Calculated properties

PBE predicts that Ga2AlAs3 (space group P3m1) (remark: without LO-TO splitting) has a highest zone-center phonon of 354 cm⁻¹.
r²SCAN gives Ga3AsSb2 (space group P3m1) a density of states within about 0.2 eV of the Fermi level of 0.018 states/eV per atom.
PBE gives BeZnS2 (space group P3m1) a formation energy of -0.87 eV per atom.
PBE+D3 gives Rb5PH2 (space group P4/mmm) a volume of 38.5 Å³ per atom.
PBEsol gives Ag4Bi (space group Ccce) (at 1 GPa) a density of states within about 0.2 eV of the Fermi level of 0.317 states/eV per atom.
PET-OMat-S (machine-learned potential) gives Pb4SSeTe2 (space group P2/m) a volume of 31.9 Å³ per atom.
r²SCAN predicts that NbPC (space group R-3m) has a density of states within about 0.2 eV of the Fermi level of 0.437 states/eV per atom.
PBE predicts that Fe2AsBr (space group P-6m2) (at p = 15 GPa) has a magnetic moment of 0.66 μB per atom.
r²SCAN predicts that TiCu3O4 (space group P2/m) (at p = 4.5 GPa) has a largest spin moment on one atom of 0.619 μB.
As measured, MgO (Fm-3m) has a band gap of 7.83 eV (rock salt). LDA predicts that MgO (space group Fm-3m) has a theoretical smallest direct gap of 5.020 eV.
GW (G0W0@PBE) predicts that ordered In0.25Sc0.75N (space group P-6m2) has a theoretical band gap of 1.81 eV.
Experiment gives ZnSnO3 (R-3) a = 5.284, c = 14.091 Å (powder, X-ray diffraction). PBEsol predicts that ilmenite-type ZnSnO3 (space group R-3) has a density of 6.776 g/cm³, a mean distance to the nearest neighbour of 2.031 Å, a lattice constant a of 5.302 Å and a mean distance from the Zn site to its 6 nearest neighbours of 2.153 Å.